First-principles data

Formula & Space group & Case & Theory & Remark & Result & experimental value \\
\hline
SnPbSe$_2$ & No. 166 & - & DFT (PBEsol) & - & shear modulus (VRH average) 31.58 GPa; polycrystalline Young's modulus (Hill) 79.45 GPa; C$_{11}$ 94.74 GPa; C$_{12}$ 26.45 GPa; C$_{13}$ 42.59 GPa; C$_{33}$ 79.71 GPa & - \\
Ga3PAs2 & Imm2 & on the lattice of In3PAs2 & DFT (PBEsol) & doubtful & shear modulus (VRH average) 30.61 GPa; polycrystalline Young's modulus (Hill) 61.07 GPa; ν (Hill average) -0.003; longitudinal acoustic velocity (polycrystalline average) 3.928 km/s; transverse sound velocity v$_t$ of the polycrystalline aggregate 2.781 km/s; Θ$_D$ (elastic) 298.2 K & - \\
O3-CoNaO$_2$ & - & - & DFT (PBEsol) & - & shear modulus (VRH average) 93.14 GPa; polycrystalline Young's modulus (Hill) 232.1 GPa; C$_{11}$ 334.5 GPa; C$_{12}$ 94.34 GPa; C$_{13}$ 77.66 GPa & - \\
La$_2$Au$_2$GePb & No. 156 & - & PET-MAD-S 1.6 (machine-learned potential) & - & shear modulus (VRH average) 25.15 GPa; polycrystalline Young's modulus (Hill) 67.07 GPa; C$_{11}$ 114.4 GPa; C$_{12}$ 63.49 GPa; C$_{13}$ 54.87 GPa; C$_{33}$ 65.20 GPa & - \\
LaKGeO$_4$ & No. 129 & - & MACE-MPA-0 (machine-learned potential) & - & shear modulus (VRH average) 54.09 GPa; polycrystalline Young's modulus (Hill) 137.4 GPa; C$_{11}$ 180.8 GPa; C$_{12}$ 72.08 GPa; C$_{13}$ 65.44 GPa; C$_{33}$ 137.3 GPa & - \\
Ti$_5$CN$_4$ & No. 12 & - & GFN1-xTB (tight binding) & - & shear modulus (VRH average) 109.1 GPa; polycrystalline Young's modulus (Hill) 284.2 GPa; ν (Hill average) 0.303; longitudinal acoustic velocity (polycrystalline average) 8.400 km/s; transverse sound velocity v$_t$ of the polycrystalline aggregate 4.468 km/s; Θ$_D$ (elastic) 705.7 K & Ti5CN4 (alloy, Fm-3m): Young's modulus 451 GPa (298 K, sound velocity), Poisson's ratio 0.212 (298 K, sound velocity) \\
BiInAu$_2$Co & No. 156 & - & SevenNet-l3i5 (machine-learned potential) & - & shear modulus (VRH average) 8.47 GPa; polycrystalline Young's modulus (Hill) 23.61 GPa; C$_{11}$ 76.11 GPa; C$_{12}$ 64.45 GPa; C$_{13}$ 21.06 GPa; C$_{33}$ 31.23 GPa & - \\
Cr$_2$NF$_2$Cl & No. 47 & - & SevenNet-0 (machine-learned potential) & - & shear modulus (VRH average) 40.63 GPa; polycrystalline Young's modulus (Hill) 106.8 GPa; ν (Hill average) 0.315; longitudinal acoustic velocity (polycrystalline average) 6.224 km/s; transverse sound velocity v$_t$ of the polycrystalline aggregate 3.236 km/s; Θ$_D$ (elastic) 451.1 K & - \\
In$_3$PAsSb & No. 44 & - & MACE-MPA-0 (machine-learned potential) & - & shear modulus (VRH average) 20.50 GPa; polycrystalline Young's modulus (Hill) 54.29 GPa; ν (Hill average) 0.324; theoretical Vickers hardness (H$_v$, empirical model) 3.096 GPa; longitudinal acoustic velocity (polycrystalline average) 3.904 km/s; transverse sound velocity v$_t$ of the polycrystalline aggregate 1.992 km/s & - \\
cubic perovskite MgCsF$_3$ & - & - & DFT-LDA & - & shear modulus (VRH average) 50.96 GPa; polycrystalline Young's modulus (Hill) 128.6 GPa; C$_{11}$ 145.9 GPa; C$_{12}$ 61.99 GPa; C$_{44}$ 58.03 GPa & - \\
Au2In2SSe3 & C2 & - & MACE-MPA-0 (machine-learned potential) & doubtful: it relaxed to a cell whose proportions differ from the given one's by over 8% & shear modulus (VRH average) 10.81 GPa; polycrystalline Young's modulus (Hill) 27.22 GPa & - \\
Sn2PbSi & R3m & - & MACE-MPA-0 (machine-learned potential) & - & shear modulus (VRH average) 11.23 GPa; polycrystalline Young's modulus (Hill) 30.74 GPa; C$_{11}$ 57.82 GPa; C$_{12}$ 31.90 GPa; C$_{13}$ 27.65 GPa; C$_{33}$ 61.65 GPa & - \\
ZrSSe & No. 156 & - & PBE+D3(BJ) & - & shear modulus (VRH average) 26.73 GPa; polycrystalline Young's modulus (Hill) 64.94 GPa; C$_{11}$ 123.9 GPa; C$_{12}$ 25.18 GPa; C$_{13}$ 9.36 GPa & - \\
Hg3SeTe2 & P3m1 & - & Stillinger-Weber (force field) & - & shear modulus (VRH average) 15.52 GPa; polycrystalline Young's modulus (Hill) 41.76 GPa; C$_{11}$ 67.94 GPa; C$_{12}$ 35.07 GPa; C$_{13}$ 32.35 GPa; C$_{33}$ 70.14 GPa & - \\
ordered PdCo$_3$Ge$_{0.5}$Si$_{3.5}$ & No. 6 & - & PET-OMat-S (machine-learned potential) & - & shear modulus (VRH average) 75.45 GPa; polycrystalline Young's modulus (Hill) 197.4 GPa; ν (Hill average) 0.308; longitudinal acoustic velocity (polycrystalline average) 6.329 km/s; transverse sound velocity v$_t$ of the polycrystalline aggregate 3.332 km/s; Θ$_D$ (elastic) 474.7 K & - \\
BiCs$_3$ & No. 225 & - & DFT (PBEsol) & - & shear modulus (VRH average) 5.04 GPa; polycrystalline Young's modulus (Hill) 13.02 GPa; C$_{11}$ 12.62 GPa; C$_{12}$ 9.34 GPa; C$_{44}$ 10.21 GPa & - \\
hexagonal-diamond Ge & - & - & Tersoff (force field) & - & shear modulus (VRH average) 58.08 GPa; polycrystalline Young's modulus (Hill) 138.8 GPa; C$_{11}$ 156.7 GPa; C$_{12}$ 39.41 GPa; C$_{13}$ 31.26 GPa; C$_{33}$ 164.9 GPa & Ge (Fd-3m): shear modulus 55.7 GPa (isotropic average), Young's modulus 132 GPa \\
Ga$_4$N$_3$P & No. 215 & - & r2SCAN meta-GGA & - & shear modulus (VRH average) 89.02 GPa; polycrystalline Young's modulus (Hill) 223.7 GPa; C$_{11}$ 229.8 GPa; C$_{12}$ 114.7 GPa; C$_{44}$ 119.3 GPa; ν (Hill average) 0.257 & - \\
ordered HfGe$_{0.5}$Si$_{0.5}$O$_4$ & No. 82 & - & SevenNet-0 (machine-learned potential) & - & shear modulus (VRH average) 91.14 GPa; polycrystalline Young's modulus (Hill) 241.1 GPa; C$_{11}$ 398.5 GPa; C$_{12}$ 182.1 GPa; C$_{13}$ 142.5 GPa; C$_{33}$ 325.2 GPa & - \\
PbTaCSn & No. 156 & - & PET-OMat-S (machine-learned potential) & - & shear modulus (VRH average) 12.81 GPa; polycrystalline Young's modulus (Hill) 35.93 GPa; C$_{11}$ 115.5 GPa; C$_{12}$ 61.06 GPa; C$_{13}$ 35.18 GPa; C$_{33}$ 78.85 GPa & - \\
MoNiPb$_2$O$_6$ & No. 225 & - & PET-OMat-S (machine-learned potential) & - & shear modulus (VRH average) 56.97 GPa; polycrystalline Young's modulus (Hill) 150.4 GPa; C$_{11}$ 203.2 GPa; C$_{12}$ 107.4 GPa; C$_{44}$ 63.99 GPa; ν (Hill average) 0.320 & - \\
zinc-blende BP & F-43m & - & LAK & - & shear modulus (VRH average) 181.9 GPa; polycrystalline Young's modulus (Hill) 400.9 GPa; C$_{11}$ 370.7 GPa; C$_{12}$ 66.52 GPa; C$_{44}$ 204.9 GPa & shear modulus 136 GPa, Young's modulus 362 GPa (polycrystal, nanoindentation), C11 315 GPa (293 K), C12 100 GPa (zincblende, 298 K, Brillouin scattering), C44 160 GPa (zincblende, 298 K, Brillouin scattering) \\
NbAs & No. 109 & - & MACE-MPA-0 (machine-learned potential) & - & shear modulus (VRH average) 96.12 GPa; polycrystalline Young's modulus (Hill) 244.1 GPa; C$_{11}$ 323.8 GPa; C$_{12}$ 144.8 GPa; C$_{13}$ 115.7 GPa; C$_{33}$ 225.5 GPa & - \\
PrN & No. 225 & - & MACE-MPA-0 (machine-learned potential) & - & shear modulus (VRH average) 93.78 GPa; polycrystalline Young's modulus (Hill) 231.1 GPa; C$_{11}$ 264.5 GPa; C$_{12}$ 83.37 GPa; C$_{44}$ 95.99 GPa; ν (Hill average) 0.232 & - \\
GeZrO3 & Pm-3m & on the lattice of SnZrO3 & RPBE & - & shear modulus (VRH average) 54.98 GPa; polycrystalline Young's modulus (Hill) 143.4 GPa; C$_{11}$ 233.0 GPa; C$_{12}$ 66.63 GPa; C$_{44}$ 41.43 GPa & - \\
TaVN2 & P3m1 & - & PET-OMat-S (machine-learned potential) & doubtful: it relaxed to a cell whose proportions differ from the given one's by over 8% & shear modulus (VRH average) 30.11 GPa; polycrystalline Young's modulus (Hill) 86.41 GPa; C$_{11}$ 258.4 GPa; C$_{12}$ 193.2 GPa; C$_{13}$ 196.6 GPa; C$_{33}$ 304.3 GPa & - \\
Mg$_2$Si & No. 225 & - & DFT (PBEsol) & - & shear modulus (VRH average) 46.38 GPa; polycrystalline Young's modulus (Hill) 109.3 GPa; C$_{11}$ 119.3 GPa; C$_{12}$ 25.32 GPa; C$_{44}$ 45.99 GPa; ν (Hill average) 0.178 & shear modulus 47.6 GPa (single crystal, isotropic average of measured single-crystal elastic constants), Young's modulus 120 GPa (antifluorite), C11 121 GPa (300 K), C12 22 GPa (300 K), C44 46.4 GPa (single crystal, 298 K, adiabatic), Poisson's ratio 0.18 \\
InScYN$_3$ & No. 156 & - & DFT (PBE) & - & shear modulus (VRH average) 95.27 GPa; polycrystalline Young's modulus (Hill) 240.8 GPa; C$_{11}$ 329.2 GPa; C$_{12}$ 103.2 GPa; C$_{13}$ 84.51 GPa & - \\
PtCo$_2$Si$_6$ & No. 164 & - & PET-OMat-S (machine-learned potential) & - & shear modulus (VRH average) 50.32 GPa; polycrystalline Young's modulus (Hill) 135.4 GPa; C$_{11}$ 213.8 GPa; C$_{12}$ 97.73 GPa; C$_{13}$ 121.3 GPa; C$_{33}$ 206.1 GPa & - \\
L12 TaIr3 & Pm-3m & - & PET-OMat-S (machine-learned potential) & - & shear modulus (VRH average) 200.2 GPa; polycrystalline Young's modulus (Hill) 493.6 GPa; C$_{11}$ 501.8 GPa; C$_{12}$ 210.6 GPa; C$_{44}$ 247.8 GPa; ν (Hill average) 0.233 & - \\
NbBiLi$_2$O$_6$ & No. 148 & - & SevenNet-0 (machine-learned potential) & - & shear modulus (VRH average) 57.98 GPa; polycrystalline Young's modulus (Hill) 144.1 GPa; C$_{11}$ 172.0 GPa; C$_{12}$ 47.58 GPa; C$_{13}$ 60.33 GPa; C$_{33}$ 158.5 GPa & - \\
InY$_2$ScO$_6$ & No. 146 & - & MACE-MPA-0 (machine-learned potential) & - & shear modulus (VRH average) 62.76 GPa; polycrystalline Young's modulus (Hill) 164.4 GPa; C$_{11}$ 256.9 GPa; C$_{12}$ 132.7 GPa; C$_{13}$ 90.02 GPa; C$_{33}$ 186.2 GPa & - \\